Calculations on Al1 B2 N3 [Imm2, no. 44] with SevenNet-l3i5 (machine-learned potential) yield a volume of 7.4 Å³ per atom. Calculations on MgTi$_2$O$_4$ spinel [Fd$\bar{3}$m, no. 227] (at 10 GPa) with GFN1-xTB (tight binding) yield a volume of 8.6 Å³ per atom. Calculations on wurtzite-derived MgGeN$_2$ (uniaxial [010] strain of +2%) with PET-OMat-S (machine-learned potential) yield a volume of 12.2 Å³ per atom. Calculations on ZnCdSn2O6 [R3] (at 10 GPa) with PBEsol yield a volume of 11.5 Å³ per atom. With PBE+D3, we obtain for O2 Sb1 [I4$_1$/amd, no. 141] a volume of 15.7 Å³ per atom. Experiment gives O2 Sb1 (Pna21) a volume of 12.90 Å³/atom (diffraction). With PET-MAD-S 1.6 (machine-learned potential), we obtain for N1 Nb1 [P6$_3$mc, no. 186] a volume of 13.1 Å³ per atom. In experiments on N1 Nb1 (Fm-3m), the volume is 10.52 Å³/atom (diffraction). With r2SCAN, we obtain for Al1 Ga1 P2 Se8 [C2, no. 5] a volume of 26.6 Å³ per atom. Calculations on Al4 Cu1 Rh1 [I422, no. 97] with PBE yield a volume of 15.3 Å³ per atom. With r2SCAN, we obtain for La1 Mg7 [P4/mmm, no. 123] (biaxially strained by +2% in the (001) plane) a volume of 25.6 Å³ per atom. Calculations on Ga2 In1 N3 [P3m1, no. 156] with PET-OMat-S (machine-learned potential) yield a volume of 13.2 Å³ per atom. With AM05, we obtain for Al1 Bi2 Fe1 O6 [C2/m, no. 12] a volume of 11.0 Å³ per atom. With r2SCAN, we obtain for Sb3 Th5 [P6$_3$/mcm, no. 193] (at 4 GPa) a volume of 29.4 Å³ per atom. Calculations on ScInGa2O6 [R3] (-1.5% biaxial strain in the (0001) plane) with LDA yield a volume of 10.4 Å³ per atom. With PBE, we obtain for C [Fd-3m] a volume of 5.8 Å³ per atom. Experimentally, it has a volume of 5.67 Å³/atom (303 K, diffraction). Calculations on Pt3NiGe2Si2 [Pm] with SevenNet-0 (machine-learned potential) yield a volume of 15.3 Å³ per atom. With PBEsol, we obtain for ordered W$_{0.375}$Mo$_{0.625}$ [Cmm2, no. 35] (uniaxial [100] strain of +1.2%) a volume of 15.6 Å³ per atom. Calculations on Al2 Cl1 Sb1 [R$\bar{3}$m, no. 166] with PBEsol yield a volume of 23.2 Å³ per atom. Calculations on spinel ZnSc$_2$O$_4$ with rigid-ion Morse (force field) yield a volume of 11.8 Å³ per atom. With Stillinger-Weber (force field), we obtain for Cd3 S5 Se1 Zn3 [P3m1, no. 156] (uniaxial [11$\bar{2}$0] strain of +3%) a volume of 23.0 Å³ per atom. With vdW-DF-cx, we obtain for Li1 Se8 W6 [R$\bar{3}$, no. 148] a volume of 20.3 Å³ per atom. With PBE+U, we obtain for orthorhombic PrNiO$_3$ a volume of 11.7 Å³ per atom. Experiment gives it a volume of 11.09 Å³/atom (diffraction). With r²SCAN+rVV10, we obtain for Cu2 O1 [Pn$\bar{3}$m, no. 224] a volume of 12.7 Å³ per atom. Measurements on it find a volume of 12.97 Å³/atom (diffraction). With rigid-ion Morse (force field), we obtain for rutile GeO$_2$ (uniaxial [001] strain of +1.5%) a volume of 9.5 Å³ per atom. As measured, unstrained GeO2 (P42/mnm) has a volume of 9.26 Å³/atom (diffraction). Calculations on Co1 Ni3 Si8 [C2/m, no. 12] (biaxially strained by +0.75% in the (010) plane) with GFN1-xTB (tight binding) yield a volume of 14.6 Å³ per atom.